First-principles data

When RuO2 (space group P42/mnm, #136) (+1.2% (001) biaxial strain) is calculated with PBEsol, the ε⊥ (normal to the (001) plane) is -0.911 %.

We ran PBE+D3(BJ) on ZrSn2S4Se2 (space group P3m1, #156) and found that its unit-cell parameter a is 3.698 Å, its c is 17.52 Å, its density is 4.918 g/cm^3 and its avg. NN distance rNN is 2.604 Å.

We ran optB88-vdW on InGaAlP3 (space group P3m1) (started as P3m1 (form 2)) (remark: doubtful: it includes the strain energy of another functional's geometry) and found that its formation enthalpy is -0.43 eV per atom.

When ordered NbWAs1.5P2.5 (space group Cm, #8) (-1% strain applied along the [010] axis) is calculated with r2SCAN (remark: doubtful: the average over energy may be far from the value at the Fermi level itself, and can even change the other way), the mean density of states in a window of roughly ±0.4 eV centred on EF is 0.266 states/eV per atom.

We ran PBEsol on In8P5As2Sb (space group R3m) and found that its formation enthalpy is -0.16 eV per atom.

We ran PBEsol on quartz (SiO2) (space group P3121, #152) and found that its relative energy E_rel (reference: P6222 structure) is -7.35 meV/atom.

When AuCuZn2 (Fm-3m) is measured, a = 6.127 Å (diffraction). We ran PBE on Heusler AuCuZn2 and found that its unit-cell parameter a is 6.164 Å, its density is 11.10 g/cm^3 and its avg. NN distance rNN is 2.669 Å.

In the lab, Al2O3 (corundum, R-3c) shows a highest zone-centre phonon of 751 cm⁻¹ (ceramic, Raman backscattering). We ran PBEsol on theta-Al2O3 (remark: without LO-TO splitting) and found that its maximum zone-center phonon frequency (no LO-TO splitting) is 819 cm^-1.